DFT results

AM05 gives barium lanthanum ruthenium oxide (Ba₂LaRuO₆) (P1̄, #2) (pressurized to 8 GPa) (remark: not the ground state) a magnetic moment of 0.30 μB per atom.
GGA-PBEsol predicts that the Ta-Pt compound TaPt (Cmcm, #63) (-3% (010) biaxial strain) has a density of states within about 0.2 eV of the Fermi level of 0.898 states/eV per atom, a mean Fermi velocity of 4.353 10⁵ m/s and a mean in-plane stress, positive in tension of -12.41 GPa.
PET-OMat-S (machine-learned potential) gives indium mercury bismuth arsenide (InHgBi₂As₂) (Pm, #6) a shear modulus (Hill average) of 9.09 GPa, a Young's modulus (Hill average) of 24.72 GPa, a Poisson's ratio (Hill average) of 0.360, a longitudinal speed of sound in a polycrystal of 2.203 km/s, a transverse speed of sound in a polycrystal of 1.031 km/s and an elastic Debye temperature of 113.0 K.
GGA-PBEsol gives palladium silicide (Pd₃Si) (C2/m, #12) a mean distance from the Pd site to its first shell of neighbours of 2.659 Å.
HSE06 gives Ca₃BaH₄N₄ (I4mm, #107) (remark: doubtful: it includes the strain energy of another functional's geometry) an energy of mixing from BaHN and CaHN in the I4mm structure of 53.20 meV/atom.
r²SCAN gives Ga₇P₂As₄Sb (R3m, #160) a density of 5.046 g/cm³, a mean distance to the nearest neighbour of 2.429 Å, a lattice constant a of 4.011 Å, a lattice constant c of 68.84 Å and a mean distance from the Ga site to its 4 nearest neighbours of 2.458 Å.
Vashishta (force field) predicts that SiC (P3m1, #156) (uniaxial strain ε = -1.5% along [112̄0]) has an energy relative to the unstrained cell of 2.485 meV/atom and a uniaxial stress, positive in tension of -5.156 GPa.
PBEsol+D3 predicts that NaH₂I (P2₁/m, #11) has a lowest optical phonon at the zone centre (negative if imaginary) of -117.7 cm⁻¹.
r²SCAN predicts that the Ir-Co-Ni compound Ir₂CoNi (C2/m, #12) (uniaxial strain ε = +0.75% along [100]) has a lowest optical phonon at the zone centre (negative if imaginary) of 112.6 cm⁻¹.
GGA-PBEsol gives TaCu2Al (Fm-3m) a volume of 13.7 Å³ per atom.
PET-MAD-S 1.6 (machine-learned potential) gives magnesium silver tin selenide (MgAg₂SnSe₄) (P4̄2m, #111) (uniaxial strain ε = +3% along [001]) (remark: without LO-TO splitting) a highest zone-center phonon of 297 cm⁻¹.
vdW-DF3-opt1 predicts that Sn₃Ge₂S₁₀ (P3̄m1, #164) (-0.8% (0001) biaxial strain) has a volume of 21.1 Å³ per atom.
BEEF-vdW predicts that the Rh-Cu compound RhCu₂ (P3̄m1, #164) has a formation energy of 0.03 eV per atom.
rVV10+U predicts that CaLa2Zn (P4/mmm) has a theoretical band gap of 0.00 eV.
LDA predicts that the Sr-Ca-Pt-Zn compound SrCaPt₃Zn (R3m, #160) has a volume of 18.2 Å³ per atom.
LDA predicts that PbCs₂SeSO₈ (R3m, #160) has a hole mass (harmonic mean over directions) of 2.755 m_e.
rSCAN predicts that LiSbS (P2₁/m, #11) (remark: doubtful: it includes the strain energy of another functional's geometry) has a formation energy of -0.84 eV per atom.
GGA-PBEsol predicts that zinc molybdenum oxide (ZnMoO₄) (I4₁/a, #88) (pressurized to 4 GPa) (remark: without LO-TO splitting) has a highest zone-center phonon of 849 cm⁻¹. In experiments on ZnMoO4 (P2/c) at ambient pressure, the highest zone-centre phonon is 878 cm⁻¹ (powder, FT-Raman).
PET-OMat-S (machine-learned potential) gives MnIrBr6 (R-3) a shear modulus (Hill average) of 13.79 GPa, a Young's modulus (Hill average) of 34.39 GPa, an elastic constant C11 of 32.25 GPa, an elastic constant C12 of 9.59 GPa, an elastic constant C13 of 18.72 GPa and an elastic constant C33 of 61.92 GPa.
GGA-PBEsol gives potassium thallium gold telluride (KTlAu₂Te₂) (C2/m, #12) a density of states within about 0.4 eV of the Fermi level of 0.063 states/eV per atom.
r²SCAN+SOC gives Zn5S4Te (R3m) a volume of 21.2 Å³ per atom.
AM05 predicts that CaCdF4 (P4/mmm) has a volume of 13.2 Å³ per atom.
GFN1-xTB (tight binding) predicts that Sn2GeSi (R3m) has a volume of 27.9 Å³ per atom.
N12 gives SnCdPAs (I2₁2₁2₁, #24) (+1% (100) biaxial strain) a volume of 26.5 Å³ per atom.